We ran PBEsol on cubic NbN (at 9 GPa) and found that its electronic density of states at the Fermi level N(EF) is 0.449 states/eV per atom, its mean magnitude of the group velocity on the Fermi surface is 8.827 10⁵ m/s, its polycrystalline shear modulus in the Voigt-Reuss-Hill approximation is 161.1 GPa, its VRH Young's modulus is 422.7 GPa, its elastic constant C11 is 818.6 GPa and its elastic constant C12 is 152.0 GPa. Measurements on NbN (Fm-3m) at ambient pressure find a shear modulus of 165 GPa (Voigt average of elastic constants measured by neutron scattering), a C11 of 608 GPa (295 K, neutron scattering) and a C12 of 134 GPa (295 K, neutron scattering). Measurements on NbN (cubic, Fm-3m) at ambient pressure find a Young's modulus of 360 GPa (298 K).
We ran PBE+D3(BJ) on TaWSe₄ in #164 and found that its cell volume per atom is 20.6 A^3/atom.
We ran PBEsol on tetragonal ZrOS in P4/nmm (+0.75% biaxial strain in the (001) plane) and found that its effective mass of electrons is 0.43 m0.
We ran PBEsol on SnSiO₄ in #186 and found that its crystal density is 2.603 g/cm³, its average nearest-neighbor distance is 1.664 Å, its a-axis length is 5.754 Å, its cell length c is 9.379 Å and its average distance from the Sn site to its 4 nearest neighbors is 1.906 Å.
When CdI2 in P42/nmc is calculated with r2SCAN+D4, the effective mass of electrons is 0.26 m0.
We ran LDA on GeO₂ in #141 and found that its computed smallest valence-to-conduction band gap at the same k-point is 3.088 eV. In experiments on GeO2 (rutile, P42/mnm), the band gap is 4.68 eV (10 K, optical absorption).
We ran r2SCAN on L12 LuAl₃ and found that its electronic DOS in a window of about ±0.2 eV centered on the Fermi energy is 0.308 states/eV per atom.
When VNb₂N₃ in #187 is calculated with SevenNet-0 (machine-learned potential), the formation energy from the elements is -0.90 eV atom⁻¹.
We ran AM05 on La₅Si₃ in #140 (+1.2% shear strain between [100] and [001]) and found that its electronic DOS in a window of about ±0.4 eV centered on the Fermi energy is 0.937 states/eV per atom.
We ran r2SCAN on delta-MoN in #186 (+1.6% biaxial strain in the (0001) plane) and found that its a-axis length is 5.841 Å, its cell length c is 5.585 Å, its crystal density is 8.851 g/cm³, its average nearest-neighbor distance is 2.150 Å, its d_min(Mo–first shell) is 2.139 Å and its longest center-to-vertex distance in the Mo coordination polyhedron is 2.236 Å. When unstrained MoN (hexagonal) is measured, the density is 9.18 g/cm³ (theoretical (full) density). When unstrained MoN (hexagonal, P63mc) is measured, a = 5.725, c = 5.608 Å (superstructure cell with doubled axes).
We ran PBEsol on B₂AsSb in #160 and found that its crystal density is 5.756 g/cm³, its average nearest-neighbor distance is 2.116 Å, its a-axis length is 3.543 Å, its cell length c is 17.38 Å and its average distance from the B site to its 4 nearest neighbors is 2.171 Å.
When Ag₃Cu₃SnSb in #25 (at 8 GPa) is calculated with PBEsol, the a-axis length is 4.397 Å, the b-axis lattice constant is 5.674 Å, the cell length c is 4.936 Å, the crystal density is 10.18 g/cm³, the average nearest-neighbor distance is 2.724 Å and the d_min(Ag–first shell) is 2.705 Å.
We ran PBEsol+D3 on zinc-blende GaP in F-43m (+2.4% biaxial strain in the (001) plane, other dimensions held) and found that its mh* (harmonic average over directions) is 0.160 m0. Experimentally, unstrained GaP (cubic, F-43m) has a hole mass of 0.6 m_e.
When Cd₃In₂GeO₈ in #8 (-1.5% biaxial strain in the (001) plane, other dimensions held) is calculated with PBEsol, the average nearest-neighbor distance is 2.020 Å, the d_min(O–first shell) is 1.779 Å and the longest center-to-vertex distance in the O coordination polyhedron is 2.230 Å.
When a sheet of Sb2S3 (+1.5% biaxial strain in its plane) is calculated with PBE, the ionization potential (IP) is 5.41 eV.
When K2TlAlBr6 in Fm-3m is calculated with PBEsol, the computed smallest valence-to-conduction band gap at the same k-point is 3.012 eV.
When a 2D slab of C (+0.8% biaxial strain in its plane) is calculated with PBEsol (remark: doubtful), the E_vac − EF is 4.38 eV.
We ran LDA on Pt3SSe5 in P3m1 and found that its electronic DOS in a window of about ±0.2 eV centered on the Fermi energy is 0.236 states/eV per atom.
We ran r2SCAN+rVV10 on TaNbP2 in Cm (-0.8% biaxial strain in the (010) plane) and found that its computed energy band gap is 0.00 eV.
We ran HSE06@PBE on Mo₄Te₃S₅ in #8 and found that its computed energy band gap is 0.98 eV.
We ran PET-OMAD-S (machine-learned potential) on Ti4Si3Ge in P2/m and found that its formation energy from the elements is -0.60 eV atom⁻¹.
We ran GW (G0W0 from PBE) on orthorhombic FeS₂ (-1% biaxial strain in the (001) plane) and found that its computed energy band gap is 0.76 eV.
When SnCdGe₂N₄ in #8 is calculated with PBEsol (remark: doubtful), the formation energy from the elements is 0.07 eV atom⁻¹.
We ran PBEsol on CoNi4Si10 in Immm (+1.2% biaxial strain in the (001) plane) and found that its longest center-to-vertex distance in the Si coordination polyhedron is 2.348 Å and its strain component in the direction normal to (001) is -0.912 %.
When InGaN2 in P-4m2 (-1% uniaxial strain along [100]) is calculated with HSE06@PBE, the computed energy band gap is 1.12 eV. In experiments on In0.5Ga0.5N (alloy, wurtzite, P63mc), the band gap is 1.75 eV (film, 295 K, optical absorption).
When WMo₆CrN₈ in #6 (-2% biaxial strain in the (001) plane) is calculated with PBE, the electronic DOS in a window of about ±0.4 eV centered on the Fermi energy is 0.438 states/eV per atom.
We ran PET-MAD-S 1.6+D3(BJ) (machine-learned potential) on A-La₂O₃ (-3% biaxial strain in the (0001) plane, other dimensions held) and found that its strain energy per atom is 32.87 meV atom⁻¹ and its average in-plane stress (tensile positive) is -11.71 GPa.
When CaCuO2 in P4/mmm is calculated with PBE, the cell volume per atom is 12.2 A^3/atom.
We ran rVV10 on Sr₂SnGeF₈ in #99 and found that its formation energy from the elements is -3.19 eV atom⁻¹.
When Sc₂Sn₂O₇ in #227 is calculated with PBEsol, the crystal density is 5.654 g/cm³, the average nearest-neighbor distance is 2.080 Å, the a-axis length is 10.11 Å and the average distance from the Sc site to its 8 nearest neighbors is 2.317 Å.
We ran GW (G0W0 from PBE) on ZnSnO₂ in #99 and found that its computed smallest valence-to-conduction band gap at the same k-point is 2.531 eV.
When Mg₂STe in #156 is calculated with PET-MAD-S 1.6 (machine-learned potential), the cell volume per atom is 27.8 A^3/atom.